Calculated properties

Compound; Space group; Case; Theory; Remark; Calculated band-gap energy [eV]; lab value
Sb5SeY6 (010) surface; C2/m, no. 12; 19.2 Å thick film; HSE03; -; 0.00; -
NaCl-type AsSc (001) surface; -; 10.8 Å thick film; DFT-HSE06; -; 0.00; bulk AsSc (Fm-3m): band gap = 0 eV (metallic, no gap)
NaMgCuF6; P312; (11-20) surface, 7.7 Å film; r2SCAN+rVV10; doubtful: the run may have ended in a false, metastable or unconverged electronic or spin state; 1.12; -
Se2Zr3; Fmmm, no. 69; -; DFT-HSE06; -; 0.00; -
ordered MoS0.5Se1.5; Pmc2_1, no. 26; ultrathin sheet, 1L; TASK; -; 1.81; -
ordered GeSe0.5Te0.5; -; ultrathin sheet; DFT-PBEsol; -; 0.54; -
CoPt4Cu5; P-1; -; r2SCAN+rVV10; -; 0.00; -
SrAgAl2Si; Imm2; (010) surface, 4.4 Å film; DFT-HSE06; -; 0.00; -
Ag2BInS4; I-4, no. 82; -; DFT-HSE06; -; 2.17; -
Ba3In2O4S2; I4/mmm; -; optPBE-vdW; -; 0.44; -
Al4Ir2Mn; -; (0001)-oriented film, thickness t ≈ 13 Å (ordered-cell indices); DFT-HSE06; -; 0.00; -
AlLaMgPd2 (100) surface; P4/nmm, no. 129; 12.8 Å thick film; DFT-HSE06; -; 0.00; -
GaMnNi2 (100) surface; I4/mmm, no. 139; 3.7 Å thick film; WC; -; 0.00; bulk GaMnNi2 (phase not stated): band gap = 0 eV (metallic, no gap)
As4Ba3Si2 (001) surface; C2/c, no. 15; 9.7 Å thick film; HISS+SOC; -; 1.55; -
PdTl2 (101) surface; I4/mcm, no. 140; 6.5 Å thick film; HSEsol+SOC; -; 0.00; bulk PdTl2 (C16, I4/mcm): band gap = 0 eV (a metal, no gap)
F6LiV (010) surface; C2/m, no. 12; 10.8 Å thick film; DFT-HSE06; -; 4.62; -
Co4Ge4NbW3; Pm, no. 6; -; r2SCAN+rVV10; -; 0.00; -
VPt3; Pm-3m; (311) surface, 3.5 Å film; DFT-r2SCAN; -; 0.00; -
AgAu2CuSn2 (100) surface; Immm, no. 71; 7.9 Å thick film; DFT-PBEsol; -; 0.00; -
Cu2LaO4Sc; C2/m, no. 12; -; DFT-r2SCAN; -; 2.53; -
Mn2TiV6 (100) surface; C2/m, no. 12; 13.2 Å thick film; DFT-HSE06; -; 0.00; -
CsCdAs; P4/nmm; -; M06-2X; -; 2.96; -
Pb2O3; P21/c; (001) surface, 7.2 Å film; HISS; -; 2.30; -
LaPdIn2; Cmcm; -; PBEsol+DMFT; -; 0.00; -
AgB2CuS4; I-4, no. 82; -; DFT-HSE06; -; 3.01; -
CsSe3Sn; P-1, no. 2; -; DFT-PBEsol; -; 1.08; -
Rh3W2Zn (110) surface; P4/mmm, no. 123; 5.9 Å thick film; DFT-HSE06; -; 0.00; -
PdV; -; (001)-oriented film, ≈12-Å-thick layer; DFT (LDA); -; 0.00; -
CuO4Ru; -; (010)-oriented film, ~9 Å slab cut parallel to the {100} planes of the tetragonal parent structure; DFT-r2SCAN; -; 0.00; -
AgAl (100) surface; P4/mmm, no. 123; 12.8 Å thick film; DFT-HSE06; -; 0.00; -
Mg2Tl (10-10) surface; P-62m, no. 189; 21.1 Å thick film; DFT-r2SCAN; -; 0.00; -
Ca2H6Ru (111) surface; Fm-3m, no. 225; 4.1 Å thick film; DFT-r2SCAN; -; 3.00; -